First-principles data

With MACE-MPA-0 (machine-learned potential), we obtain for Hg3Zn3SeTe5 [P3m1, no. 156] (at 1.5 GPa) a lowest optical phonon at the zone centre (negative if imaginary) of 16.89 cm⁻¹.
With r²SCAN, we obtain for TaRuCu4 [F-43m] a lowest optical phonon at the zone centre (negative if imaginary) of 112.0 cm⁻¹.
With r²SCAN, we obtain for MnCuGa [P6_3/mmc, no. 194] (+0.8% biaxial strain in the (11-20) plane) a lowest optical phonon at the zone centre (negative if imaginary) of 82.95 cm⁻¹.
With GGA-PBEsol, we obtain for InGa5P6 [P31m, no. 157] a lowest optical phonon at the zone centre (negative if imaginary) of 68.34 cm⁻¹.
With HSEsol, we obtain for NbCo3Al2 [P4/mmm, no. 123] (at 20 GPa) a lowest optical phonon at the zone centre (negative if imaginary) of 160.3 cm⁻¹.
Calculations on ordered OsSi0.75Ge0.25 [R3, no. 146] with r²SCAN yield a lowest optical phonon at the zone centre (negative if imaginary) of 124.1 cm⁻¹.
With r²SCAN, we obtain for ZrPdSi2 [R-3m, no. 166] a lowest optical phonon at the zone centre (negative if imaginary) of 143.6 cm⁻¹, a resistivity from phonons at 300 K (in the basal plane) of 25.77 μΩ cm, a resistivity from phonons at 300 K (along c) of 19.07 μΩ cm, an electron-phonon coupling constant λ of 0.289 and an electrons' mean free path at 300 K of 12.23 nm.
With r²SCAN, we obtain for Cu4Si [I4/m, no. 87] (+2.25% uniaxial strain along [001], other dimensions held) a lowest optical phonon at the zone centre (negative if imaginary) of 125.5 cm⁻¹.
With r2SCAN+rVV10, we obtain for Si3O4 [P2_1/c, no. 14] a lowest optical phonon at the zone centre (negative if imaginary) of 95.66 cm⁻¹.
With LDA, we obtain for LiHfRhPb [F-43m, no. 216] a lowest optical phonon at the zone centre (negative if imaginary) of 133.3 cm⁻¹.
With SevenNet-l3i5 (machine-learned potential), we obtain for La3CoSn [Pm-3m, no. 221] (+1.6% biaxial strain in the (111) plane) a lowest optical phonon at the zone centre (negative if imaginary) of 35.87 cm⁻¹.
Calculations on Ir3In2Al [P4/mmm, no. 123] with HSE06 yield a lowest optical phonon at the zone centre (negative if imaginary) of 64.09 cm⁻¹.
With PET-MAD-S 1.6 (machine-learned potential), we obtain for PbGeAs2 [I-42d] (remark: doubtful: it relaxed to a cell whose proportions differ from the given one's by over 8%) a lowest optical phonon at the zone centre (negative if imaginary) of 28.72 cm⁻¹.
With HSE06, we obtain for ordered In0.5Ga0.25Al0.25Te [C2, no. 5] a lowest optical phonon at the zone centre (negative if imaginary) of 23.93 cm⁻¹.
Calculations on W2TaAl3 [Cmmm, no. 65] with optB88-vdW yield a lowest optical phonon at the zone centre (negative if imaginary) of 66.35 cm⁻¹.
Calculations on chromous sulfide [P6_3/mmc, no. 194] (on the lattice of CrSe) with HSE06 yield a lowest optical phonon at the zone centre (negative if imaginary) of -878.6 cm⁻¹.
With HISS, we obtain for TiSiC2 [R3m] a lowest optical phonon at the zone centre (negative if imaginary) of 85.87 cm⁻¹.
With GGA-PBEsol, we obtain for ordered NaIn0.5Ga0.5S2 [I-4, no. 82] a lowest optical phonon at the zone centre (negative if imaginary) of 82.53 cm⁻¹, a mean electronic relative permittivity of 4.691, a long-wavelength refractive index (mean over directions) of 2.166 and a birefringence (extraordinary less ordinary index) of 0.015.
Calculations on Sc6TaVO2 [Fm-3m, no. 225] with GGA-PBEsol yield a lowest optical phonon at the zone centre (negative if imaginary) of 21.42 cm⁻¹.
With GGA-PBEsol, we obtain for SrZn5 [P6/mmm] a lowest optical phonon at the zone centre (negative if imaginary) of 58.64 cm⁻¹.
Calculations on tetragonal rutile vanadium(IV) oxide (at 10 GPa) with SevenNet-l3i5 (machine-learned potential) yield a lowest optical phonon at the zone centre (negative if imaginary) of 68.42 cm⁻¹.
With r²SCAN, we obtain for CaCoMnGe2 [I-4m2] (+0.5% biaxial strain in the (001) plane) a lowest optical phonon at the zone centre (negative if imaginary) of -295.0 cm⁻¹.
Calculations on AuPS2 [Cm, no. 8] (+2.4% uniaxial strain along [001], other dimensions held) with rVV10 yield a lowest optical phonon at the zone centre (negative if imaginary) of 82.71 cm⁻¹.
With r²SCAN, we obtain for BaFBr [P-6m2] a lowest optical phonon at the zone centre (negative if imaginary) of 86.19 cm⁻¹, a mean lattice thermal conductivity at 300 K of 2.578 W/(m K), a lattice thermal conductivity across the c axis at 300 K of 2.928 W/(m K), a lattice thermal conductivity along the c axis at 300 K of 1.876 W/(m K) and a mean lattice thermal conductivity at 300 K with a single isotope of each element of 2.593 W/(m K).
Calculations on GaAlNAs [R3m, no. 160] with r²SCAN yield a lowest optical phonon at the zone centre (negative if imaginary) of 57.90 cm⁻¹.
With PET-OMat-S (machine-learned potential), we obtain for In2HfBr2I4 [C2/m, no. 12] a lowest optical phonon at the zone centre (negative if imaginary) of 11.52 cm⁻¹.
Calculations on chalcostibite copper antimony disulphide with GGA-PBEsol yield a lowest optical phonon at the zone centre (negative if imaginary) of 30.78 cm⁻¹, a mean lattice thermal conductivity at 300 K of 3.194 W/(m K) and a mean lattice thermal conductivity at 300 K with a single isotope of each element of 3.206 W/(m K). As measured, it has a thermal conductivity of 1.5 W/(m K) (300 K).
Calculations on Na2Ag2TiS4 [C222, no. 21] with r²SCAN yield a lowest optical phonon at the zone centre (negative if imaginary) of -49.48 cm⁻¹, a mean electronic relative permittivity of 4.737 and a long-wavelength refractive index (mean over directions) of 2.176.
With GGA-PBEsol, we obtain for K4IClBr2 [I-4] (+2.25% biaxial strain in the (001) plane) a lowest optical phonon at the zone centre (negative if imaginary) of 34.84 cm⁻¹, a mean electronic relative permittivity of 2.139, a long-wavelength refractive index (mean over directions) of 1.462 and a birefringence (extraordinary less ordinary index) of -0.008.
Calculations on ordered Cs0.5Na0.5NbO3 [Pm, no. 6] with r²SCAN (remark: doubtful: two programs disagree under PBEsol) yield a lowest optical phonon at the zone centre (negative if imaginary) of 81.63 cm⁻¹.
Calculations on Ta2NbTiS8 [Pmm2, no. 25] with r2SCAN+D3(BJ) yield a lowest optical phonon at the zone centre (negative if imaginary) of 23.29 cm⁻¹.
With GGA-PBEsol, we obtain for FrKI2 [R-3m, no. 166] a lowest optical phonon at the zone centre (negative if imaginary) of 45.86 cm⁻¹.